Calculated properties

Formula	Space group	Functional	Theoretical energy gap [eV]	measured
monoclinic V₂Ni₆O₉	C2/m, #12	DFT-HSE06	2.92	-
monoclinic AlZn₂₄Cd₇PTe₃₁	Cm, #8	HSEsol	2.01	-
orthorhombic Ca₂Li₂SiTe	Pmc2₁, #26	DFT-HSE06	0.55	-
monoclinic CuBF₆	C2/m, #12	DFT-HSE06	2.75	-
rhombohedral CoCa₃LiO₆	R3̄c, #167	DFT-HSE06	1.80	-
monoclinic Bi₂₉In₃₁O	Cm, #8	r²SCAN+rVV10	0.00	-
monoclinic Ga₅In₇O₁₈	Cm, #8	DFT-HSE06	3.20	-
rhombohedral CsBO₂	R3̄c, #167	DFT-HSE06	5.62	-
tetragonal TiSrO₃	-	r²SCAN+U+rVV10	2.51	band gap = 3.22 eV (perovskite, single crystal, 8 K, photoluminescence)
monoclinic Ga₂CuLi₄SbS₈	Pc, #7	an optimally tuned hybrid with spin-orbit coupling	2.81	-
monoclinic CdAg₂GeTeSe₃	Cm, #8	r²SCAN+rVV10	0.18	-
marcasite FeTe₂	Pnnm, #58	DFT-HSE06	1.08	band gap = 0.35 eV (electrical transport)